r²SCAN gives GaIr4Ta3 (Pmmm) a ΔHf of -0.59 eV per atom.
r²SCAN gives D022-Al3Sc (I4/mmm) a ΔHf of -0.38 eV per atom. Experiment gives Al3Sc (L12 ordered cubic, Pm-3m) a formation enthalpy of -174 kJ/mol (300 K).
r²SCAN gives Ba6(Te2O6)(TeO3)2Cl4 (C2/m) a ΔHf of -2.32 eV per atom.
r²SCAN gives GaIr2CaGe (P4/nmm) a ΔHf of -0.73 eV per atom.
r²SCAN gives Ta4MnGe (P4/mcc) a ΔHf of -0.18 eV per atom.
r2SCAN+U predicts that HfTiMoO6 (P42nm) has a ΔHf of -3.03 eV per atom.
r²SCAN gives TiHfAs2 (P-3m1) a ΔHf of -1.08 eV per atom.
r²SCAN gives Sn2La4As (I-42d) a ΔHf of -1.11 eV per atom.
r2SCAN+rVV10 gives InK2CsBr4 (P2/m) a ΔHf of -1.65 eV per atom.
r2SCAN+U+rVV10 predicts that VTl3Na3Cl8 (R-3m) has a ΔHf of -1.59 eV per atom.
r²SCAN predicts that Sc3Pt3Zn (Cmcm) has a ΔHf of -1.11 eV per atom.
r2SCAN+U predicts that V4O5F7 (P1) has a ΔHf of -2.77 eV per atom.